Crystal & Symmetry & Case & experimental value & Method & Result \\
\hline
TaNbN2 & Pmm2, no. 25 & (2+2) SL & - & PBE & crystallographic density D_x 11.45 g/cc; avg. NN distance r_NN 2.226 Å; cell parameter a 2.913 Å; b 2.914 Å; lattice parameter c 10.31 Å; average distance between Nb and its 6 nearest neighbours 2.245 Å \\
Ag2AlGaTe4 & P3m1, no. 156 & (1+1) SL & - & PBEsol & crystallographic density D_x 5.635 g/cc; avg. NN distance r_NN 2.632 Å; cell parameter a 4.404 Å; lattice parameter c 14.43 Å; average distance between Al and its 4 nearest neighbours 2.708 Å; average distance between Ga and its 4 nearest neighbours 2.712 Å \\
Ca2Bi & I4/mmm & - & a = 4.72, c = 16.54 Å (diffraction) & PBEsol & crystallographic density D_x 4.984 g/cc; avg. NN distance r_NN 3.230 Å; cell parameter a 4.785 Å; lattice parameter c 16.83 Å; average distance between Ca and its 5 nearest neighbours 3.360 Å \\
smithsonite (ZnCO3) & R-3c, no. 167 & - & density = 4.35 g/cm³ (smithsonite, mean specific gravity of gem material), a = 4.653, c = 15.025 Å (calcite type (smithsonite), 299 K, X-ray diffraction) & PBEsol & crystallographic density D_x 4.461 g/cc; avg. NN distance r_NN 1.453 Å; cell parameter a 4.659 Å; lattice parameter c 14.90 Å; average distance between Zn and its 6 nearest neighbours 2.104 Å \\
HfZrNb2N4 & Pmc21, no. 26 & (2+2) SL & - & PBE & crystallographic density D_x 9.413 g/cc; avg. NN distance r_NN 2.228 Å; cell parameter a 5.562 Å; b 6.120 Å; lattice parameter c 5.302 Å; average distance between Zr and its 6 nearest neighbours 2.289 Å \\
Ni4GaGeAl2 & P4/mmm, no. 123 & (1+1) SL & - & PBE & crystallographic density D_x 7.275 g/cc; avg. NN distance r_NN 2.511 Å; cell parameter a 4.080 Å; lattice parameter c 5.911 Å; average distance between Ga and its 8 nearest neighbours 2.535 Å; average distance between Ge and its 8 nearest neighbours 2.503 Å \\
AlGaN2 & P3m1, no. 156 & (3+3) SL & - & PBEsol & crystallographic density D_x 4.744 g/cc; avg. NN distance r_NN 1.912 Å; cell parameter a 3.147 Å; lattice parameter c 15.27 Å; average distance between Ga and its 4 nearest neighbours 1.937 Å; average distance between Al and its 4 nearest neighbours 1.905 Å \\
WMoCo6 & P-6m2, no. 187 & - & - & PBE & crystallographic density D_x 11.41 g/cc; avg. NN distance r_NN 2.496 Å; cell parameter a 5.103 Å; lattice parameter c 4.087 Å; average distance between Co and its 12 nearest neighbours 2.531 Å \\